Computed values

hexagonal La<sub>2</sub>PdCuGe<sub>2</sub> (space group P-6m2), at 3 gigapascals by r2SCAN (remark: without LO-TO splitting) → maximum zone-center phonon frequency (no LO-TO splitting) 239 cm^-1
trigonal TlPbGaBr<sub>6</sub> (space group P3) by PBEsol (remark: without LO-TO splitting) → maximum zone-center phonon frequency (no LO-TO splitting) 182 cm^-1
trigonal SrCaAu<sub>2</sub>Ga<sub>2</sub> (space group P-3m1), +1.5% strain along the [1-100] axis, no transverse cell relaxation by HSE06 (remark: without LO-TO splitting) → maximum zone-center phonon frequency (no LO-TO splitting) 203 cm^-1
HfPtPdCu (space group I-4m2), +2.4% biaxial strain in the (001) plane, other dimensions held by HSE06 (remark: without LO-TO splitting) → maximum zone-center phonon frequency (no LO-TO splitting) 160 cm^-1
NiAs-type IrSn, +1.5% biaxial (11-20) strain at constant perpendicular cell length by r2SCAN (remark: without LO-TO splitting) → maximum zone-center phonon frequency (no LO-TO splitting) 162 cm^-1
cubic CdRh<sub>2</sub>Al (space group Fm-3m), with the lattice vectors of CdRh<sub>2</sub>In by HSE06 (remark: without LO-TO splitting) → maximum zone-center phonon frequency (no LO-TO splitting) 196 cm^-1
orthorhombic Sc<sub>3</sub>In<sub>2</sub>AlN<sub>6</sub> (space group Amm2) by PBEsol (remark: without LO-TO splitting) → maximum zone-center phonon frequency (no LO-TO splitting) 628 cm^-1
monoclinic SnZr<sub>2</sub>S<sub>2</sub>Se<sub>4</sub> (space group C2), with the lattice vectors of SnPt<sub>2</sub>S<sub>2</sub>Se<sub>4</sub> by rVV10 (remark: without LO-TO splitting) → maximum zone-center phonon frequency (no LO-TO splitting) 294 cm^-1
orthorhombic NiZnGa (space group Amm2) by PBEsol (remark: without LO-TO splitting) → maximum zone-center phonon frequency (no LO-TO splitting) 302 cm^-1
cubic Pt<sub>3</sub>Pb (space group Pm-3m), with the lattice vectors of Pt<sub>3</sub>Al by HISS+SOC (remark: without LO-TO splitting) → maximum zone-center phonon frequency (no LO-TO splitting) 233 cm^-1
tetragonal LiCd<sub>2</sub>AlO<sub>4</sub> (space group I-42m) by MACE-MPA-0 (machine-learned potential) (remark: without LO-TO splitting) → maximum zone-center phonon frequency (no LO-TO splitting) 645 cm^-1
Mg2Cd2HgTe5 (space group R3m), at 1.5 GPa by r2SCAN (remark: without LO-TO splitting) → maximum zone-center phonon frequency (no LO-TO splitting) 283 cm^-1
tetragonal NiAu (space group P4/nmm), at 6 gigapascals by r2SCAN (remark: without LO-TO splitting) → maximum zone-center phonon frequency (no LO-TO splitting) 257 cm^-1
rhombohedral TiTa<sub>4</sub> (space group R-3m) by r2SCAN (remark: without LO-TO splitting) → maximum zone-center phonon frequency (no LO-TO splitting) 189 cm^-1
TiSe2 (space group Pbcn), -0.8% biaxial strain in the (001) plane by GFN1-xTB (tight binding) (remark: doubtful: it relaxed to a cell whose proportions differ from the given one's by over 8%; without LO-TO splitting) → maximum zone-center phonon frequency (no LO-TO splitting) 261 cm^-1
orthorhombic CdMg<sub>4</sub>SSe<sub>4</sub> (space group Imm2) by PBEsol (remark: without LO-TO splitting) → maximum zone-center phonon frequency (no LO-TO splitting) 348 cm^-1
orthorhombic CO (carbon monoxide) (space group Pnma) by PBEsol+D4 (remark: doubtful: it relaxed to a cell whose proportions differ from the given one's by over 8%; without LO-TO splitting) → maximum zone-center phonon frequency (no LO-TO splitting) 2142 cm^-1; vs lab value: CO (P213): highest zone-centre phonon 2139 cm⁻¹ (Raman scattering)
trigonal NbMoSe<sub>3</sub>Te (space group P3m1) by rVV10 (remark: without LO-TO splitting) → maximum zone-center phonon frequency (no LO-TO splitting) 288 cm^-1
tetragonal Y<sub>4</sub>AuZn (space group P4/mmm) by PBEsol (remark: without LO-TO splitting) → maximum zone-center phonon frequency (no LO-TO splitting) 145 cm^-1
K2ThSnS4 (space group P2/m), on the lattice of Rb2ThSnS4 by HSE06 (remark: without LO-TO splitting) → maximum zone-center phonon frequency (no LO-TO splitting) 283 cm^-1
cubic NbRhCo<sub>4</sub> (space group F-43m) by PBEsol (remark: without LO-TO splitting) → maximum zone-center phonon frequency (no LO-TO splitting) 382 cm^-1
silicon-III, at 4 gigapascals by PBEsol (remark: without LO-TO splitting) → maximum zone-center phonon frequency (no LO-TO splitting) 496 cm^-1; vs lab value: Si (diamond, Fd-3m) at ambient pressure: highest zone-centre phonon 15.56 THz (Raman spectroscopy)
trigonal Cs<sub>2</sub>RbI<sub>3</sub> (space group P-3m1) by PBEsol (remark: without LO-TO splitting) → maximum zone-center phonon frequency (no LO-TO splitting) 83 cm^-1
orthorhombic LaCd (space group Cmcm) by SG4 (remark: without LO-TO splitting) → maximum zone-center phonon frequency (no LO-TO splitting) 143 cm^-1
rhombohedral SrCaBr<sub>2</sub> (space group R-3m) by MACE-MPA-0 (machine-learned potential) (remark: without LO-TO splitting) → maximum zone-center phonon frequency (no LO-TO splitting) 135 cm^-1
Bi2Ga2AlSb5 (space group R3m), on the lattice of In2Ga2AlSb5 by PET-OMAD-S (machine-learned potential) (remark: without LO-TO splitting) → maximum zone-center phonon frequency (no LO-TO splitting) 309 cm^-1
Hf5TiS6 (space group P-62m), -1% biaxial strain in the (0001) plane by HSE06 (remark: without LO-TO splitting) → maximum zone-center phonon frequency (no LO-TO splitting) 373 cm^-1
tetragonal MoRh<sub>2</sub>Al (space group P4/mmm) by PBEsol (remark: without LO-TO splitting) → maximum zone-center phonon frequency (no LO-TO splitting) 348 cm^-1
trigonal Mg<sub>3</sub>Cd<sub>3</sub>Se<sub>2</sub>Te<sub>4</sub> (space group P3m1), (0001) in-plane biaxial strain of -0.5% by PBEsol (remark: without LO-TO splitting) → maximum zone-center phonon frequency (no LO-TO splitting) 300 cm^-1
W2InGaO8 (space group Imm2), at 4.5 GPa by MACE-MPA-0 (machine-learned potential) (remark: without LO-TO splitting) → maximum zone-center phonon frequency (no LO-TO splitting) 745 cm^-1
tetragonal Ga<sub>3</sub>Al<sub>2</sub>N<sub>5</sub> (space group I-4m2) by r2SCAN (remark: without LO-TO splitting) → maximum zone-center phonon frequency (no LO-TO splitting) 800 cm^-1
Zr3Ti3Sn2P (space group P-62m) by PET-OMat-S (machine-learned potential) (remark: without LO-TO splitting) → maximum zone-center phonon frequency (no LO-TO splitting) 400 cm^-1